DFT results

At the PET-OMat-S (machine-learned potential) level, the tantalum molybdenum nitride TaMoN2 (No. 166) (remark: doubtful: it relaxed to a cell whose proportions differ from the given one's by over 8%) shows a formation energy of -0.54 eV per atom.

At the SevenNet-l3i5 (machine-learned potential) level, AlRbSiO4 (No. 173) shows a formation energy of -2.79 eV per atom.

According to MACE-MPA-0 (machine-learned potential), the Co-Pt-Ni compound Co2PtNi (No. 160) has a formation energy of 0.02 eV per atom.

At the PBE level, Zr2As3Se (No. 99) shows a formation energy of -0.95 eV per atom.

At the LDA level, MgCdZnTe3 (P3m1) shows a formation energy of -0.52 eV per atom.

At the r2SCAN level, the hafnium tantalum molybdenum carbide HfTaMoC3 (No. 15) (remark: doubtful: it includes the strain energy of another functional's geometry) shows a formation energy of -0.62 eV per atom.

At the LDA level, the Co-Au-Ga compound CoAuGa3 (No. 156) shows a formation energy of -0.28 eV per atom.

Measurements on TiH2 (I4/mmm) find a formation enthalpy of -144 kJ/mol (the most negative of five values that differ by 15%). According to PBEsol, ε-TiH2 (remark: doubtful: it includes the strain energy of another functional's geometry) has a formation energy of -0.59 eV per atom.

At the LDA level, PbMnTe2 (C2/m) (remark: doubtful: it includes the strain energy of another functional's geometry) shows a formation energy of -0.10 eV per atom.

According to PBEsol, PbSnO2Te (I4mm) has a formation energy of -0.90 eV per atom.

At the MACE-MPA-0 (machine-learned potential) level, Ga3P2Sb (Imm2) shows a formation energy of -0.32 eV per atom.

At the PBE level, the calcium titanium iron oxide Ca2TiFeO6 (No. 123) (remark: doubtful: it includes the strain energy of another functional's geometry) shows a formation energy of -2.51 eV per atom.

At the PBE level, ordered Hf0.5Ti0.5GeO4 (No. 65) shows a formation energy of -2.42 eV per atom.

At the SevenNet-l3i5 (machine-learned potential) level, GeSb2Se2Te2 (No. 44) shows a formation energy of -0.10 eV per atom.

Experimentally, Sb2O4 (phase not stated) has a formation enthalpy of -907.5 kJ/mol (298 K). At the LAK level, SbO2 (No. 225) shows a formation energy of -1.08 eV per atom.

According to PBEsol, B4P2AsSb (No. 25) has a formation energy of -0.05 eV per atom.